Simulation summary

## TiMoCAs (space group P6₃mc)
DFT (r2SCAN) results
300 K lattice-scattering resistivity in the basal plane: 39.40 μΩ-cm
phonon-limited electrical resistivity ρ_c at 300 K: 31.91 μΩ-cm
electron-phonon coupling constant λ: 0.676
mean free path l_e of conduction electrons at 300 K: 3.463 nm

## RuPt₃ intermetallic (space group I4/mmm), same cell size and shape as RuIr₃
DFT (r2SCAN) results
300 K lattice-scattering resistivity in the basal plane: 6.706 μΩ-cm
phonon-limited electrical resistivity ρ_c at 300 K: 13.85 μΩ-cm
electron-phonon coupling constant λ: 0.311
mean free path l_e of conduction electrons at 300 K: 7.875 nm

## Ta₅TiCN₅ (space group P3m1)
DFT (r2SCAN) results
300 K lattice-scattering resistivity in the basal plane: 23.27 μΩ-cm
phonon-limited electrical resistivity ρ_c at 300 K: 212.9 μΩ-cm
electron-phonon coupling constant λ: 0.469
mean free path l_e of conduction electrons at 300 K: 6.304 nm

## Zr₄Zn₃In intermetallic (space group P4/mmm), same cell size and shape as Zr₄Au₃In
DFT (r2SCAN) results
300 K lattice-scattering resistivity in the basal plane: 34.50 μΩ-cm
phonon-limited electrical resistivity ρ_c at 300 K: 66.70 μΩ-cm
electron-phonon coupling constant λ: 0.646
mean free path l_e of conduction electrons at 300 K: 3.802 nm

## scandium selenide ScSe (space group P6̄m2)
DFT (PBEsol) results
300 K lattice-scattering resistivity in the basal plane: 45.97 μΩ-cm
phonon-limited electrical resistivity ρ_c at 300 K: 64.47 μΩ-cm
electron-phonon coupling constant λ: 0.557
mean free path l_e of conduction electrons at 300 K: 2.338 nm

## Si₂CGe (space group P3m1), biaxially strained by +1.6% in the (0001) plane
DFT (r2SCAN) results
remark: doubtful
300 K lattice-scattering resistivity in the basal plane: 83.36 μΩ-cm
phonon-limited electrical resistivity ρ_c at 300 K: 191.9 μΩ-cm
electron-phonon coupling constant λ: 0.521
mean free path l_e of conduction electrons at 300 K: 5.024 nm

## CaTiIr₂ intermetallic (space group P4/mmm)
DFT (r2SCAN) results
300 K lattice-scattering resistivity in the basal plane: 5.567 μΩ-cm
phonon-limited electrical resistivity ρ_c at 300 K: 4.523 μΩ-cm
electron-phonon coupling constant λ: 0.130
mean free path l_e of conduction electrons at 300 K: 27.41 nm

## tantalum gallium indium carbide Ta₄GaInC₂ (space group P6̄m2), same cell size and shape as Ta₄GaAlC₂
DFT (PBEsol) results
300 K lattice-scattering resistivity in the basal plane: 13.18 μΩ-cm
phonon-limited electrical resistivity ρ_c at 300 K: 56.72 μΩ-cm
electron-phonon coupling constant λ: 0.341
mean free path l_e of conduction electrons at 300 K: 8.202 nm

## lutetium nitride Lu₄N₃ (space group I4/mmm), same cell size and shape as Y₄N₃
DFT (r2SCAN) results
300 K lattice-scattering resistivity in the basal plane: 55.24 μΩ-cm
phonon-limited electrical resistivity ρ_c at 300 K: 66.35 μΩ-cm
electron-phonon coupling constant λ: 0.450
mean free path l_e of conduction electrons at 300 K: 4.361 nm

## zirconium cobalt germanide ZrCoGe₂ (space group P4/nmm)
DFT (r2SCAN) results
300 K lattice-scattering resistivity in the basal plane: 18.00 μΩ-cm
phonon-limited electrical resistivity ρ_c at 300 K: 28.14 μΩ-cm
electron-phonon coupling constant λ: 0.335
mean free path l_e of conduction electrons at 300 K: 7.166 nm

## LaAuZn2Sn (space group I4mm), on the lattice of SrAuZn2Sn
DFT (r2SCAN) results
300 K lattice-scattering resistivity in the basal plane: 28.04 μΩ-cm
phonon-limited electrical resistivity ρ_c at 300 K: 33.86 μΩ-cm
electron-phonon coupling constant λ: 0.616
mean free path l_e of conduction electrons at 300 K: 5.848 nm

## LaYPt₂B₂N₂ (space group P4mm)
DFT (r2SCAN) results
300 K lattice-scattering resistivity in the basal plane: 37.45 μΩ-cm
phonon-limited electrical resistivity ρ_c at 300 K: 32.40 μΩ-cm
electron-phonon coupling constant λ: 0.759
mean free path l_e of conduction electrons at 300 K: 4.907 nm

## calcium rhodium aluminum silicide CaRhAl₄Si₂ (space group P4/mmm)
DFT (r2SCAN) results
300 K lattice-scattering resistivity in the basal plane: 21.85 μΩ-cm
phonon-limited electrical resistivity ρ_c at 300 K: 45.80 μΩ-cm
electron-phonon coupling constant λ: 0.251
mean free path l_e of conduction electrons at 300 K: 12.68 nm

## ZnSc₃Ru₂ intermetallic (space group P4/mmm)
DFT (r2SCAN) results
300 K lattice-scattering resistivity in the basal plane: 10.97 μΩ-cm
phonon-limited electrical resistivity ρ_c at 300 K: 11.93 μΩ-cm
electron-phonon coupling constant λ: 0.342
mean free path l_e of conduction electrons at 300 K: 9.556 nm

## AuPd intermetallic (space group I4₁/amd)
DFT (r2SCAN) results
300 K lattice-scattering resistivity in the basal plane: 3.199 μΩ-cm
phonon-limited electrical resistivity ρ_c at 300 K: 3.921 μΩ-cm
electron-phonon coupling constant λ: 0.062
mean free path l_e of conduction electrons at 300 K: 56.50 nm
measured: AuPd (alloy, Fm-3m): resistivity = 23.53 μΩ cm (293 K, recommended value from a critical evaluation of measurements)

## Mo₅Cu intermetallic (space group P4/mmm)
DFT (r2SCAN) results
300 K lattice-scattering resistivity in the basal plane: 45.49 μΩ-cm
phonon-limited electrical resistivity ρ_c at 300 K: 32.60 μΩ-cm
electron-phonon coupling constant λ: 1.119
mean free path l_e of conduction electrons at 300 K: 3.277 nm

## niobium vanadium carbide Nb₂V₂C₃ (space group R3m)
DFT (r2SCAN) results
300 K lattice-scattering resistivity in the basal plane: 78.35 μΩ-cm
phonon-limited electrical resistivity ρ_c at 300 K: 106.3 μΩ-cm
electron-phonon coupling constant λ: 0.837
mean free path l_e of conduction electrons at 300 K: 2.454 nm

## PtAu (space group P4/mmm), 3 + 3 superlattice
DFT (r2SCAN) results
300 K lattice-scattering resistivity in the basal plane: 18.72 μΩ-cm
phonon-limited electrical resistivity ρ_c at 300 K: 29.49 μΩ-cm
electron-phonon coupling constant λ: 0.912
mean free path l_e of conduction electrons at 300 K: 6.171 nm
measured: Au0.5Pt0.5 (alloy): resistivity = 43.5 μΩ cm (quenched single-phase solid solution, approximate maximum near 50% Au)

## B2 RuAl (space group Pm3̄m), uniaxial ε_[001] = -3.6%, ε_⊥ = 0
DFT (PBEsol) results
300 K lattice-scattering resistivity in the basal plane: 5.946 μΩ-cm
phonon-limited electrical resistivity ρ_c at 300 K: 5.686 μΩ-cm
electron-phonon coupling constant λ: 0.344
mean free path l_e of conduction electrons at 300 K: 9.894 nm
measured: unstrained RuAl (Pm-3m): resistivity = 14.3 μΩ cm (polycrystal, 300 K, van der Pauw)

## Ti₂W₅ intermetallic (space group R3̄m)
DFT (r2SCAN) results
300 K lattice-scattering resistivity in the basal plane: 12.53 μΩ-cm
phonon-limited electrical resistivity ρ_c at 300 K: 13.63 μΩ-cm
electron-phonon coupling constant λ: 0.366
mean free path l_e of conduction electrons at 300 K: 7.186 nm

## ZnSc2Hf (space group P4/mmm), on the lattice of MgSc2Hf
DFT (PBEsol) results
300 K lattice-scattering resistivity in the basal plane: 65.11 μΩ-cm
phonon-limited electrical resistivity ρ_c at 300 K: 118.3 μΩ-cm
electron-phonon coupling constant λ: 0.628
mean free path l_e of conduction electrons at 300 K: 2.351 nm

## yttrium hafnium boride YHf₂B₆ (space group P6/mmm)
DFT (r2SCAN) results
300 K lattice-scattering resistivity in the basal plane: 7.074 μΩ-cm
phonon-limited electrical resistivity ρ_c at 300 K: 8.409 μΩ-cm
electron-phonon coupling constant λ: 0.227
mean free path l_e of conduction electrons at 300 K: 21.06 nm

## ScNi6P4 (space group P-6m2)
DFT (r2SCAN) results
300 K lattice-scattering resistivity in the basal plane: 42.68 μΩ-cm
phonon-limited electrical resistivity ρ_c at 300 K: 25.28 μΩ-cm
electron-phonon coupling constant λ: 0.318
mean free path l_e of conduction electrons at 300 K: 5.271 nm

## Hf₂Ta₂CN₃ (space group P3m1), same cell size and shape as Hf₂Zr₂CN₃
DFT (PBEsol) results
300 K lattice-scattering resistivity in the basal plane: 182.2 μΩ-cm
phonon-limited electrical resistivity ρ_c at 300 K: 25.32 μΩ-cm
electron-phonon coupling constant λ: 0.844
mean free path l_e of conduction electrons at 300 K: 2.494 nm